Sr2SnIrO6 (C2/m) by BEEF-vdW → net magnetic moment 0.10 μB per atom
FeNi4PdSb (P4/mmm), on the lattice of FePt4PdSb by optPBE-vdW → net magnetic moment 0.00 μB per atom
TiIn2KCl6 (R3, #146) by GAM → net magnetic moment 0.10 μB per atom
Co3YPu4 (I4/mcm, #140) by BEEF-vdW (remark: doubtful) → net magnetic moment 2.65 μB per atom
PdUSb2 (P4/nmm, #129) by MS0 (remark: not the ground state) → net magnetic moment 0.48 μB per atom
Pt5Cr (Pm, #6), -1.2% axial strain in the [010] direction by GGA-PBEsol → net magnetic moment 0.00 μB per atom
Ag2Mn (C2/m, #12), +1.5% isotropic strain within the (010) plane by GGA-PBEsol → net magnetic moment 0.00 μB per atom
Co2UGe2 (I4/mmm, #139), +2.4% isotropic strain within the (001) plane by OFR2 (remark: doubtful: the run may have ended in a false, metastable or unconverged electronic or spin state) → net magnetic moment 0.05 μB per atom
VO (F-43m) by revTPSS (remark: not the ground state) → net magnetic moment 1.09 μB per atom
Fe2CoMgB (P4/mmm, #123) by r²SCAN+SOC → net magnetic moment 1.16 μB per atom
Ni4PtSr (P-6m2, #187) by r²SCAN → net magnetic moment 0.43 μB per atom
inverse Heusler CoFe2Si by GAM → net magnetic moment 1.46 μB per atom [observed: saturation moment per atom 1.248 μB (inverse Heusler Xa (Hg2CuTi type))]
Ni2CoTiGe2 (P4mm, #99) by PBEsol+SOC → net magnetic moment 0.33 μB per atom
IrFeNi6 (P-3m1, #164) by r²SCAN → net magnetic moment 1.08 μB per atom
NpLi3O4 (Fmmm, #69) by HSE → net magnetic moment 0.25 μB per atom
Al2Co8MoTa (P3m1, #156) by DFT-LDA → net magnetic moment 0.16 μB per atom
NiCu2O2 (C2/c, #15), spiral order, spins rotating in 90° steps by LDA+U → net magnetic moment 0.00 μB per atom
CuNi4Pt5 (P4/mmm, #123) by GGA-PBEsol → net magnetic moment 0.38 μB per atom
NiAgF4 (P2_1/c, #14), udud magnetic order by GGA-PBEsol → net magnetic moment 0.00 μB per atom
Ni5AuIn2 (I4/mmm) by r²SCAN-L → net magnetic moment 0.08 μB per atom
InAlCr2Se6 (Cm, #8), AFM stacking of FM (001) layers by HSE → net magnetic moment 0.00 μB per atom
FeSc2BaO6 (R-3, #148) by r²SCAN → net magnetic moment 0.20 μB per atom
GaCeO3 (R-3c, #167) by HSE → net magnetic moment 0.20 μB per atom
NiPdPtFe (Pmm2, #25), -2.4% isotropic strain within the (100) plane by GGA-PBEsol → net magnetic moment 1.16 μB per atom